Simulation summary

formula, space group, case, functional, remark, result, experiment
TiSiO4, Cmmm, +2% biaxial strain in the (001) plane, rigid-ion Morse (force field), -, E_strain 9.520 meV atom⁻¹; average in-plane stress (tensile positive) 7.708 GPa, -
rock-salt barium monoselenide, -, under uniaxial strain of +1.2% in the [111] direction, PBE0, -, theoretical Eg 3.50 eV, unstrained BaSe (Fm-3m): band gap = 3.7 eV
LiAg2Sb, #225, -, r2SCAN meta-GGA, without LO-TO splitting, highest phonon wavenumber at q = 0 (without LO–TO splitting) 228 cm⁻¹, -
B3N2P, P-6m2, -, r2SCAN+rVV10, -, lattice parameter a 2.785 Å; c lattice constant 20.37 Å; crystallographic density Dx 2.219 g cm⁻³; average nearest-neighbor distance ⟨dNN⟩ 1.608 Å, -
SnSi2Ge3, #9, -, PET-OMAD-S (machine-learned potential), -, ΔHf 0.04 eV/atom, -
Tb5Ni2In4, #55, -, DFT (PBE), -, cell volume per atom 23.7 Å3/atom, -
MnCoGe, #194, -, SCAN, -, DOS near EF (about ±0.2 eV) 0.544 states/eV per atom; near-EF spin polarization -1.46 %; maximum local spin moment 3.334 μ_B, "ordered moment = 2.4 μB (hexagonal Ni2In-type, for Mn, NMR)"
MgInAlO4, #74, under uniaxial strain of -2% in the [001] direction, BLYP, -, theoretical minimum direct energy gap 2.365 eV, -
AgSe, #62, lattice fixed to that of AgTe, HSE06@PBE, -, theoretical minimum direct energy gap 1.266 eV, -
PdNi, #164, -, MEAM (force field), -, cell volume per atom 13.1 Å3/atom, -
MnP, Pnma, -, DFT (PBEsol), "doubtful: the cells may be in different spin or electronic states, so their differences needn't come from the stated change", cell volume per atom 11.1 Å3/atom, volume = 12.34 Å³/atom (diffraction)
Al7N2P3As2, #44, under uniaxial strain of +1% in the [001] direction, DFT (PBEsol), doubtful: the gap is so narrow that the bands may be inverted, mh* (harmonic average over directions) 0.452 m₀, -
WTi2VO8, #47, under uniaxial strain of -1.5% in the [100] direction, SCAN, -, DOS near EF (about ±0.4 eV) 0.364 states/eV per atom; near-EF spin polarization 60.28 %; maximum local spin moment 1.360 μ_B, -
SbNb2AsO10, #6, -, r2SCAN meta-GGA, -, average distance from the As site to its 6 nearest neighbors 1.887 Å, -
HfVN2, Pmma, Pmm2 order with 67% unlike pairs, DFT (PBE), -, theoretical Eg 0.00 eV, -
KLaTe2, #166, "-3% uniaxial deformation along [1-100], cell otherwise fixed", DFT (PBEsol), -, theoretical minimum direct energy gap 1.808 eV, -